Simulation summary

According to DFT (PBE), the (112̄0) PbCdSeTe surface (space group R3m, no. 160) (4.4 Å thin film) has an electron affinity of 3.2 eV.
At the r2SCAN meta-GGA level, the (100) CaMnO₃ surface (space group Pnma, no. 62) (10.7 Å thin film) (remark: not the ground state) shows an electron affinity of 5.5 eV.
At the HSE06@PBE level, the (10-10) surface of wurtzite GaN (space group P63mc) (5.6 Å film) shows an electron affinity of 3.6 eV. Measurements on it find an electron affinity of 4.06 eV ((10-10) face, scanning tunnelling spectroscopy in vacuum).
According to r2SCAN+rVV10, a sheet of δ-GaSe (space group P63mc) (2 layers) has an electron affinity of 3.7 eV. When GaSe (phase not stated) is measured, the electron affinity is 3.35 eV.
According to DFT (PBEsol), the (112̄0) Pb₅S₃Te₂ surface (space group R3̄m, no. 166) (8.6 Å thin film) has an electron affinity of 3.6 eV.
According to DFT-LDA, the (11-20) surface of MgZnSSe (space group P3m1) (8.1 Å film) has an electron affinity of 3.7 eV.
According to HSE06@PBE, the (100) Cs₂PdI₆ surface (space group I4/mmm, no. 139) (4.4 Å thin film) has an electron affinity of 4.6 eV.
According to DFT (PBE), the (010) surface of fergusonite LaNbO4 (space group C2/c) (5.7 Å film) has an electron affinity of 2.5 eV.